Calculations on monoclinic Ba1 Ga2 O6 Ti1 in P21/c with r²SCAN yield a total magnetic moment per atom of 0.00 μB/atom.
With GGA-PBEsol, we obtain for rutile RuO2 an incompressibility of 284 GPa. Experiment gives it a bulk modulus of 270 GPa (rutile, K' assumed 4).
Calculations on BaWCu2 in P-3 with r²SCAN yield a total magnetic moment per atom of 0.00 μB/atom.
With r²SCAN, we obtain for BeO in F-43m a calculated E_gap of 7.79 eV. Experiment gives BeO (wurtzite, P63mc) a band gap of 10.5 eV (approximate value).
With r²SCAN, we obtain for orthorhombic Co1 F1 O1 in Pmn21 a mass per unit volume of 5.04 g/cm^3 and an E_coh of 4.49 eV/atom.
Calculations on 1T-TiTe2 in P-3m1 with optB86b-vdW yield a V/N of 26.5 Å^3/atom. Experiment gives it a volume of 26.76 Å³/atom (diffraction).
Calculations on trigonal La2 Na1 Nb6 O36 Te3 W3 in P-3m1 with GGA-PBEsol yield a V/N of 13.7 Å^3/atom.
With r²SCAN+rVV10, we obtain for monoclinic C2 Cu1 F12 Fe2 Hf1 O4 in C2/c a V/N of 13.6 Å^3/atom.
With r²SCAN+rVV10, we obtain for rhombohedral Al1 Cu1 P1 Y1 in R3m a total magnetic moment per atom of 0.00 μB/atom.
With r²SCAN, we obtain for a tetragonal Rh2 V3(107) slab in I4/mmm a specific surface energy of 2.49 J/m2.
Calculations on orthorhombic P1 Ta7 in Cmcm (spin-restricted) with r²SCAN+rVV10 yield a calculated E_gap of 0.00 eV.
Calculations on orthorhombic B6S with derived from diffusion Monte Carlo on cohesion (with LDA's fixed nodes) and from the RPA on formation and cohesion (on r²SCAN's orbitals) yield a RPA underestimation of the cohesive energy of 0.39 eV/atom.